DFT results

BGaP2 (R3m, rhombohedral) | PBE+D3(BJ) | polycrystalline transverse sound velocity: 4.627 km s⁻¹ | θD^el: 608.4 K
Ru2Ge3 (I4/mmm) | r2SCAN | polycrystalline transverse sound velocity: 2.711 km s⁻¹ | θD^el: 370.3 K [expt.: Ru2Ge3 (room-temperature modification, Pbcn): Debye temperature 435 K (1.5 to 5 K, calorimetric, heat capacity)]
LiAg3Br4 (Pm-3m) | PET-OMAD-S (machine-learned potential) | polycrystalline transverse sound velocity: 1.340 km s⁻¹ | θD^el: 159.7 K
hexagonal close-packed Na | LDA | polycrystalline transverse sound velocity: 1.706 km s⁻¹ | θD^el: 177.0 K [expt.: Debye temperature 159 K (hcp, calorimetric); Na (Im-3m): transverse speed of sound 1620 m/s, or 1.62 km/s]
AsMg3Sb (C2/m, monoclinic) | PBEsol | polycrystalline transverse sound velocity: 2.341 km s⁻¹ | θD^el: 272.2 K
CaPb3Se4 (Pm-3m, cubic) | PET-OMAD-S (machine-learned potential) | polycrystalline transverse sound velocity: 1.803 km s⁻¹ | θD^el: 197.7 K
Cd4S3Se (Cm, monoclinic) | PBEsol | polycrystalline transverse sound velocity: 1.803 km s⁻¹ | θD^el: 205.3 K
AlN2Sc (P4/mmm, tetragonal) | PET-OMAD-S (machine-learned potential) | polycrystalline transverse sound velocity: 6.437 km s⁻¹ | θD^el: 981.9 K
MgGeN2 (R3m), -0.75% biaxial strain in the (0001) plane | PBEsol | polycrystalline transverse sound velocity: 4.011 km s⁻¹ | θD^el: 584.8 K
Al3Cu (Pm-3m, cubic) | PBEsol | polycrystalline transverse sound velocity: 3.117 km s⁻¹ | θD^el: 423.9 K
3C-CGe | PBEsol | polycrystalline transverse sound velocity: 5.080 km s⁻¹ | θD^el: 730.1 K
CuIr3 (Pm-3m, cubic) | PET-MAD-S 1.6 (machine-learned potential) | polycrystalline transverse sound velocity: 2.383 km s⁻¹ | θD^el: 331.3 K
beta-cristobalite O2Si (I-42d, tetragonal), (001) biaxial strain, ε = -3% | PBEsol | polycrystalline transverse sound velocity: 3.588 km s⁻¹ | θD^el: 479.2 K [expt.: unstrained O2Si (alpha-quartz, P3121): Debye temperature 572 K (single crystal, 298 K, from elastic constants); unstrained O2Si (amorphous): transverse speed of sound 3764 m/s (293 K)]
AlGaSb2 (P-4m2, tetragonal) | PET-OMAD-S (machine-learned potential) | polycrystalline transverse sound velocity: 2.385 km s⁻¹ | θD^el: 257.3 K
Al2PSb (P-4m2, tetragonal) | PBEsol | polycrystalline transverse sound velocity: 3.205 km s⁻¹ | θD^el: 366.0 K
2H-SZn, uniaxially strained by -1% along [0001] | PBEsol | polycrystalline transverse sound velocity: 2.816 km s⁻¹ | θD^el: 351.2 K [expt.: unstrained SZn (F-43m): transverse speed of sound 2.776 km/s (295 K, Voigt-Reuss-Hill average of measured elastic constants); unstrained SZn (cubic, F-43m): Debye temperature 330 K]
CuAu-ordered InGaSb2 (P-4m2) | PET-OMAD-S (machine-learned potential) | polycrystalline transverse sound velocity: 2.006 km s⁻¹ | θD^el: 210.5 K
Si3Sn (Fmm2, orthorhombic), (001) biaxial strain, ε = -0.5% | PBEsol | polycrystalline transverse sound velocity: 3.155 km s⁻¹ | θD^el: 361.6 K
CNV2 (P-6m2, hexagonal) | optB88-vdW | polycrystalline transverse sound velocity: 4.444 km s⁻¹ | θD^el: 680.3 K
AlAs2B (R3m, rhombohedral), (0001) biaxial strain, ε = +1.6% | PBEsol | polycrystalline transverse sound velocity: 3.696 km s⁻¹ | θD^el: 459.0 K
Ga2AlN3 (I-4m2) | PBEsol | polycrystalline transverse sound velocity: 4.581 km s⁻¹ | θD^el: 680.2 K
As3La4P (Pm-3m, cubic) | PBEsol | polycrystalline transverse sound velocity: 2.672 km s⁻¹ | θD^el: 290.8 K
CuAu-ordered GaInP2 (P-4m2, tetragonal) | PBEsol | polycrystalline transverse sound velocity: 2.991 km s⁻¹ | θD^el: 350.4 K
AgAl2CuS4 (I-4, tetragonal) | PET-OMAD-S (machine-learned potential) | polycrystalline transverse sound velocity: 2.541 km s⁻¹ | θD^el: 317.4 K
BrH3K4 (Pm-3m, cubic) | PET-OMAD-S (machine-learned potential) | polycrystalline transverse sound velocity: 2.308 km s⁻¹ | θD^el: 250.9 K
Ca4TeS3 (Pm-3m) | PET-OMAD-S (machine-learned potential) | polycrystalline transverse sound velocity: 3.279 km s⁻¹ | θD^el: 371.2 K
Ba2MoO8W (I-4, tetragonal) | PBEsol | polycrystalline transverse sound velocity: 2.089 km s⁻¹ | θD^el: 274.4 K
Bi3Mg6Sb (Cm, monoclinic) | PET-OMAD-S (machine-learned potential) | polycrystalline transverse sound velocity: 1.704 km s⁻¹ | θD^el: 189.2 K
Cd4STe3 (P-43m, cubic) | PBEsol | polycrystalline transverse sound velocity: 1.605 km s⁻¹ | θD^el: 170.0 K
B2PSb (P-4m2, tetragonal) | PBEsol | polycrystalline transverse sound velocity: 4.725 km s⁻¹ | θD^el: 635.0 K
InGaN2 (R3m), -1.5% uniaxial strain along [0001] | PBEsol | polycrystalline transverse sound velocity: 3.222 km s⁻¹ | θD^el: 453.4 K
Mo3Ta (Fm-3m, cubic) | PET-OMAD-S (machine-learned potential) | polycrystalline transverse sound velocity: 2.617 km s⁻¹ | θD^el: 348.8 K